DFT results

| crystal | space group | case | theory | remark | result | measured |
|---|---|---|---|---|---|---|
| Sr2TaNO3 | Immm, No. 71 | - | HSE06 | - | calculated Eg 1.79 eV | - |
| Ti2TaMoS8 | Pmm2, No. 25 | - | r2SCAN+rVV10 | doubtful | extinction coefficient κ (λ = 589 nm) 0.689 | - |
| Mn3Ge | P63/mmc | at 4 GPa | PBEsol | - | relative change in volume ΔV/V0 -1.832 % | - |
| In3AlGaP2As3 | Pm, No. 6 | -1.6% uniaxial strain along [001] | PBEsol | - | electron effective mass m* 0.04 m0 | - |
| K2UF6 | P-62m, No. 189 | - | PET-OMat-S (machine-learned potential) | - | V/N 16.1 Å^3/atom | volume 15.49 Å³/atom (diffraction) |
| SiCl3 | R-3, No. 148 | at 1.5 GPa | HSE06+BSE | - | binding energy of the lowest Q = 0 exciton 1.695 eV; photon energy of the first optically allowed exciton resonance 4.745 eV; threshold energy for strong absorption (10 per micrometer) 4.875 eV; R at 589 nm 9.103 %; index of refraction at 589 nm 1.864 | - |
| Sr2NiO4 | I4/mmm | spins ferromagnetic | HSE06 | - | total magnetic moment per atom 0.01 Bohr magnetons per atom | - |
| MgCdC2N4 | R-3m | on the lattice of MgZnC2N4 | mBEEF | - | electron effective mass m* 0.88 m0 | - |
| Li8Hg | I4/mmm, No. 139 | - | r2SCAN-L | - | E_f -0.12 eV/atom | - |
| SrLaRu2Pb2 | P4mm, No. 99 | - | PET-OMAD-S (machine-learned potential) | without LO-TO splitting | highest Γ-point phonon frequency 172 cm-1 | - |
| Ru5Pd2Si2Ge2 | P3m1, No. 156 | - | PBEsol | - | D(E) averaged from about 0.4 eV below to about 0.4 eV above EF 0.700 states/eV per atom | - |
| Sc5P4S | I4/mmm, No. 139 | - | PBEsol | - | D(E) averaged from about 0.2 eV below to about 0.2 eV above EF 0.202 states/eV per atom | - |